DFT results

According to r²SCAN, SbSe<sub>3</sub> (P4/mmm, tetragonal) (+5.4% shear strain between [001] and [100]) has a density of electronic states g(E) within roughly 0.2 eV on either side of the Fermi level of 0.561 states/eV per atom, an energy relative to the unstrained structure of 2.593 meV per atom and a shearing stress (τ) of 0.576 GPa.
At the PBEsol level, pyrargyrite (silver thioantimonite) (R3c, rhombohedral) (at 1.5 GPa) shows a hole conductivity effective mass (directional harmonic mean) of 0.450 m₀.
At the PBE level, AlAs<sub>6</sub>Ga<sub>5</sub> (Cm, monoclinic) (-0.5% biaxial strain in the (001) plane) shows an average volume per atom of 23.8 Å^3/atom.
According to MACE-MPA-0+D3(BJ) (machine-learned potential), YIn2AlO6 (R3) (+1.6% uniaxial strain along [0001], other dimensions held) has an energy relative to the unstrained structure of 2.360 meV per atom and a uniaxial tensile stress (negative in compression) of 3.836 GPa.
At the LDA level, cesium magnesium iodide (P6<sub>3</sub>/mmc, hexagonal) shows a CBM effective mass of 0.56 m₀.
According to r²SCAN, cubic sodium molybdate (-1% biaxial strain in the (001) plane) has an ε(0) of 5.8. Experiment gives unstrained Na2MoO4 (α, Fd-3m) a static permittivity of 4.1 (ceramic, at 13.394 GHz, sintered at 660 °C).
According to LDA, MgSnO2 (P4mm) has a CBM effective mass of 0.48 m₀.
According to PBE, HZO (Pc, monoclinic) (-1% uniaxial strain along [010]) has a maximum first-shell Zr–neighbour separation r<sub>max</sub> of 2.292 Å.
According to WC, N<sub>6</sub>Nb<sub>4</sub>TaV (P4/mmm, tetragonal) (at 10 GPa) has a density of electronic states g(E) within roughly 0.4 eV on either side of the Fermi level of 0.494 states/eV per atom, a spin polarization near the Fermi level of 6.80 % and a largest single-site spin moment (m<sub>max</sub>) of 0.889 μB.
At the SevenNet-l3i5 (machine-learned potential) level, Y2Sc3BN6 (P3m1) shows an average volume per atom of 11.6 Å^3/atom.
According to LDA, europium digermanide (P6/mmm, hexagonal) (remark: doubtful) has a density of electronic states g(E) within roughly 0.2 eV on either side of the Fermi level of 0.764 states/eV per atom and a spin polarization near the Fermi level of 47.76 %.
At the revPBE level, Sc6NiTe2 (P-62m) (-2.4% uniaxial strain along [11-20]) shows a density of electronic states g(E) within roughly 0.2 eV on either side of the Fermi level of 1.149 states/eV per atom.
According to PBEsol, AgSe<sub>2</sub>Tl (I-42d, tetragonal) (at 1.5 GPa) has a lattice constant a of 6.038 Å, a lattice parameter c of 12.09 Å, a ρ of 7.087 g/cm³, a mean nearest-neighbour (NN) spacing of 2.593 Å and an average of the 4 shortest interatomic distances from the Tl site of 2.662 Å.
According to PET-OMAD-S (machine-learned potential), HfS<sub>4</sub>Sn (I2<sub>1</sub>2<sub>1</sub>2<sub>1</sub>, orthorhombic) has a formation energy per atom of -0.84 eV per atom.
According to rigid-ion Morse (force field), titanium orthosilicate (I-4, tetragonal) has a G<sub>VRH</sub> of 34.39 GPa, a Hill-averaged Young's modulus of 93.32 GPa, a ν<sub>VRH</sub> of 0.357, a longitudinal sound velocity v<sub>l</sub> (polycrystalline) of 8.935 km s⁻¹, a transverse wave speed c<sub>T</sub> in a polycrystalline solid of 4.215 km s⁻¹ and a Debye temperature (elastic) of 520.2 K.
According to PBEsol, B19 IrW (Pmma, orthorhombic) has a lattice constant a of 4.446 Å, a cell parameter along the b axis of 2.759 Å, a lattice parameter c of 4.810 Å, a ρ of 21.17 g/cm³ and a mean nearest-neighbour (NN) spacing of 2.714 Å. In experiments on IrW (Pmma), a = 4.452, b = 2.76, c = 4.811 Å (diffraction, on the paper's own axes).
At the rVV10 level, MoO3-II (P21/m) (+1.6% uniaxial strain along [010]) (remark: without LO-TO splitting) shows a highest-frequency Γ mode without LO–TO splitting of 992 1/cm. Measurements on unstrained MoO3 (orthorhombic alpha, Pnma) find a highest zone-centre phonon of 994 cm⁻¹ (powder, micro-Raman).
According to PBE+D3(BJ), wurtzite ZnS (P63mc) (remark: without LO-TO splitting) has a highest-frequency Γ mode without LO–TO splitting of 339 1/cm. In experiments on ZnS (F-43m), the highest zone-centre phonon is 276.9 cm⁻¹ (inelastic neutron scattering at room temperature).
According to PBE, F<sub>6</sub>LaLu (P2/m, monoclinic) has an average volume per atom of 15.9 Å^3/atom.
According to PBE, AuGaTe2 (P4/nmm) has a density of electronic states g(E) within roughly 0.4 eV on either side of the Fermi level of 0.426 states/eV per atom.
At the LDA level, C<sub>2</sub>N<sub>3</sub>Ti<sub>5</sub> (I4/mmm, tetragonal) shows a density of electronic states g(E) within roughly 0.2 eV on either side of the Fermi level of 0.348 states/eV per atom.
According to MACE-MPA-0 (machine-learned potential), AuInSe2 (P3m1) has an average volume per atom of 30.0 Å^3/atom.
According to r²SCAN, CN<sub>2</sub>Ru<sub>6</sub> (P312, trigonal) has a density of electronic states g(E) within roughly 0.2 eV on either side of the Fermi level of 0.918 states/eV per atom.
According to r²SCAN, HfZrSi2O8 (P2) has a formation energy per atom of -3.17 eV per atom.
At the r2SCAN+D3(BJ) level, B<sub>6</sub>N<sub>5</sub>P (Cm, monoclinic) shows a density of electronic states g(E) within roughly 0.4 eV on either side of the Fermi level of 0.095 states/eV per atom.
According to PBE, anti-NiAs-type niobium nitride (-3% biaxial strain in the (10-10) plane, other dimensions held) has a density of electronic states g(E) within roughly 0.2 eV on either side of the Fermi level of 0.189 states/eV per atom and an average Fermi velocity of 5.347 10⁵ m/s.
At the r²SCAN level, InN<sub>2</sub>Sc (P3m1, trigonal) shows a wavenumber of the lowest-lying optical phonon at the Brillouin zone centre (negative if imaginary) of 80.03 1/cm and an average high-frequency dielectric constant of 6.532.
According to MACE-MPA-0 (machine-learned potential), HfO<sub>6</sub>Pb<sub>2</sub>Zr (Fm-3m, cubic) has a wavenumber of the lowest-lying optical phonon at the Brillouin zone centre (negative if imaginary) of -167.5 1/cm.
According to MACE-MPA-0 (machine-learned potential), magnesium niobate (P-42<sub>1</sub>m, tetragonal) has a formation energy per atom of -2.78 eV per atom. Measurements on MgNb2O6 (Pbcn) find a formation enthalpy of -2576 kJ/mol, or -2.966 eV/atom (powder, DSC heat of reaction of MgO with Nb2O5).
At the PBEsol level, Mn3PtCo2Sb3 (P3m1) shows a ρ of 9.252 g/cm³, a mean nearest-neighbour (NN) spacing of 2.474 Å, a lattice constant a of 4.135 Å, a lattice parameter c of 10.22 Å and an average of the 8 shortest interatomic distances from the Co site of 2.497 Å.
At the HSE06 level, BiSbSe<sub>3</sub> (R3m, rhombohedral) shows a calculated band-gap energy of 0.26 eV.
According to GLLB-SC, Zn2SeTe (P3m1) (-1.2% uniaxial strain along [0001]) has a calculated band-gap energy of 1.13 eV. Experimentally, unstrained ZnSe0.5Te0.5 (alloy, F-43m) has a band gap of 2.12 eV.